Computed values

1. YScGaN3 (space group P3m1, trigonal), point defect Cd_Sc, 1 in 4: PBEsol lattice constant a 3.245 Å, lattice constant c 7.721 Å, mean distance from the doped site to its 6 nearest neighbours 2.354 Å, change in volume per atom 1.324 %
2. VNbS4 (space group P-6m2, hexagonal), point defect Co_V, 1 in 4: PBE+D3(BJ) lattice constant a 3.211 Å, lattice constant c 11.65 Å, mean distance from the doped site to its 6 nearest neighbours 2.309 Å, change in volume per atom -1.619 %
3. spinel cadmium gallate: r2SCAN lattice constant a 8.640 Å [measured: a = 8.59 Å (spinel)]
4. TaC (space group F-43m): r2SCAN lattice constant a 4.818 Å, density 11.46 g/cm³, mean distance to the nearest neighbour 2.086 Å, shortest distance between two atoms 2.086 Å [measured: TaC (fcc, Fm-3m): density 14.48 g/cm³]
5. Ge2SiN4 (space group R3m, rhombohedral), point defect Cr_Ge (4-fold site), 1 in 8: PBEsol lattice constant a 5.713 Å, lattice constant c 13.96 Å, mean distance from the doped site to its 4 nearest neighbours 1.858 Å, change in volume per atom 0.108 %
6. C49 zirconium disilicide: PBEsol lattice constant a 3.674 Å, lattice constant b 14.55 Å, lattice constant c 3.662 Å, density 5.000 g/cm³, mean distance to the nearest neighbour 2.568 Å, shortest distance between two atoms 2.414 Å [measured: a = 3.72, b = 14.76, c = 3.67 Å (diffraction, on the paper's own axes), density 4.83 g/cm³]
7. β-Ga2O3 (space group C2/m): PBE lattice constant a 12.47 Å, lattice constant b 3.088 Å, lattice constant c 5.883 Å, β of the conventional cell 103.7 ° [measured: a = 12.226, b = 3.039, c = 5.808 Å (295 K, powder X-ray diffraction, on the paper's own axes)]
8. lithium iron arsenide (space group P4/nmm, tetragonal): PBE lattice constant a 3.780 Å, lattice constant c 6.121 Å, density 5.228 g/cm³, mean distance to the nearest neighbour 2.460 Å, shortest distance between two atoms 2.340 Å [measured: a = 3.76 Å]
9. Li2TaNbO6 (space group R3, rhombohedral), point defect Sn_Ta, 1 in 4: r2SCAN lattice constant a 5.139 Å, lattice constant c 13.91 Å, mean distance from the doped site to its 6 nearest neighbours 2.053 Å, change in volume per atom 0.606 %
10. LaTi2TaO8 (space group I-4m2): PBE lattice constant a 7.102 Å, lattice constant c 6.392 Å, density 5.600 g/cm³, mean distance to the nearest neighbour 1.898 Å, shortest distance between two atoms 1.823 Å
11. Ti2Ga (space group P6_3/mmc, hexagonal), point defect Ge_Ga, 1 in 12: r2SCAN lattice constant a 4.500 Å, lattice constant c 5.447 Å, mean distance from the doped site to its 11 nearest neighbours 2.795 Å, change in volume per atom -0.220 %
12. Li2AgSb (space group Cmcm, orthorhombic): PBE lattice constant a 8.096 Å, lattice constant b 7.389 Å, lattice constant c 5.545 Å
13. CuPt-ordered InGaP2 (space group R3m, rhombohedral), point defect Hg_In, 1 in 7: PBEsol lattice constant a 3.978 Å, lattice constant c 19.79 Å, mean distance from the doped site to its 4 nearest neighbours 2.494 Å, change in volume per atom -0.470 %
14. WReS4, two-dimensional crystal: LDA lattice constant a 3.064 Å, lattice constant b 5.403 Å, mean distance to the nearest neighbour 2.367 Å, height between the outermost atoms 3.287 Å, mean distance from Re to its 6 nearest neighbours 2.373 Å
15. W2S3Se (space group P-6m2, hexagonal), point defect Cl_Se, 16.7% Cl: PBE+D3(BJ) lattice constant a 3.173 Å, lattice constant c 24.60 Å, mean distance from the doped site to its 3 nearest neighbours 2.501 Å, change in volume per atom -0.702 %
16. TaWN2 (space group Pmm2, orthorhombic), point defect C_N (next to 2 Ta and 4 W), 8.33% C: r2SCAN lattice constant a 2.872 Å, lattice constant b 8.714 Å, lattice constant c 5.028 Å, mean distance from the doped site to its 6 nearest neighbours 2.192 Å, change in volume per atom 0.209 %
17. CdZnTe2 (space group P3m1, trigonal), point defect Al_Zn (site 3 of 3), 1 in 9: r2SCAN lattice constant a 4.497 Å, lattice constant c 22.05 Å, mean distance from the doped site to its 4 nearest neighbours 2.726 Å, change in volume per atom 1.041 %
18. BaCaSi4 (space group P2/m, monoclinic), point defect Y_Ba, 1 in 4: PBE lattice constant a 5.019 Å, lattice constant b 3.981 Å, lattice constant c 6.896 Å, mean distance from the doped site to its 6 nearest neighbours 3.083 Å, change in volume per atom -3.731 %
19. schiavinatoite (BNbO4), point defect Ti_Nb, 1 in 6: LDA lattice constant a 6.164 Å, lattice constant c 5.435 Å, mean distance from the doped site to its 8 nearest neighbours 2.045 Å, change in volume per atom -0.576 %
20. AlP, (110) film, about 12 Å thick: PBEsol lattice constant a 3.869 Å, lattice constant b 5.472 Å, mean distance to the nearest neighbour 2.343 Å, height between the outermost atoms 10.05 Å
21. MgZn2O3 (space group R3, rhombohedral), point defect Sn_Zn (site 2 of 2), 1 in 8: r2SCAN lattice constant a 5.684 Å, lattice constant c 15.82 Å, mean distance from the doped site to its 4 nearest neighbours 2.289 Å, change in volume per atom 3.829 %
22. P2-sodium cobalt oxide, point defect Zn_Co, 1 in 8: PBE lattice constant a 2.944 Å, lattice constant c 10.53 Å, mean distance from the doped site to its 6 nearest neighbours 2.086 Å, change in volume per atom 1.811 %
23. NiAs-type chromium monotelluride, point defect I_Te, 8.33% I: PBEsol lattice constant a 4.058 Å, lattice constant c 6.000 Å, mean distance from the doped site to its 6 nearest neighbours 2.864 Å, change in volume per atom 1.684 %
24. YSc4N5 (space group C2/m, monoclinic): PBE lattice constant a 10.78 Å, lattice constant b 3.249 Å, lattice constant c 7.973 Å, density 4.629 g/cm³, mean distance to the nearest neighbour 2.236 Å, β of the conventional cell 119.5 °